DFT results

1. Na2AgBi (space group Cmcm): r²SCAN formation energy from the elements -0.36 eV atom⁻¹
2. TlZnS2 (space group P-3m1): r2SCAN+rVV10 formation energy from the elements -0.59 eV atom⁻¹
3. orthorhombic Ag$_{2}$Se (space group Cmcm): r2SCAN+rVV10 formation energy from the elements -0.09 eV atom⁻¹ [experimental value: Ag2Se (P212121): formation enthalpy -42.8 kJ/mol, or -0.148 eV per atom (at 298 K, by solid-state galvanic cell measurements)]
4. orthorhombic O$_{3}$SeSr (space group Pnma): r2SCAN+rVV10 formation energy from the elements -2.11 eV atom⁻¹ [experimental value: O3SeSr (phase not stated): formation enthalpy -250.4 kcal/mol (298 K)]